DFT results

Calculations on ordered PdGe0.125Si0.875 (Cm) with SevenNet-0 (machine-learned potential) (remark: doubtful: it relaxed to a cell whose proportions differ from the given one's by over 8%) yield a volume of 15.1 Å³/atom.
Calculations on In6P3As2Sb (P-4m2) (at 6 GPa) with GFN1-xTB (tight binding) yield a volume of 26.0 Å³/atom.
Experimentally, AuIn2 (Fm-3m) has a volume of 22.91 Å³/atom (diffraction). Calculations on fluorite-type AuIn2 with PBE yield a volume of 24.9 Å³/atom.
Calculations on Al2CS (R3m) (-3% biaxial strain in the (0001) plane) with PBEsol yield a volume of 14.6 Å³/atom.
Experimentally, unstrained Al2O3 (Pna21) has a volume of 8.97 Å³/atom (diffraction). Calculations on kappa-Al2O3 (+1% biaxial strain in the (001) plane) with PET-OMat-S+D3(BJ) (machine-learned potential) yield a volume of 9.2 Å³/atom.
With PBEsol, we obtain for ordered Cd0.5Zn0.5S (P3m1) (-2.4% biaxial strain in the (0001) plane) a volume of 21.6 Å³/atom.
Experiment gives unstrained SiC (P3m1) a volume of 10.33 Å³/atom (diffraction). Calculations on 21R-SiC (+2% biaxial strain in the (0001) plane) with PET-MAD-S 1.6 (machine-learned potential) yield a volume of 10.7 Å³/atom.
Experiment gives unstrained BN (F-43m) a volume of 5.91 Å³/atom (diffraction). Calculations on w-BN (P63mc) (+1.5% biaxial strain in the (0001) plane) with PBE yield a volume of 6.2 Å³/atom.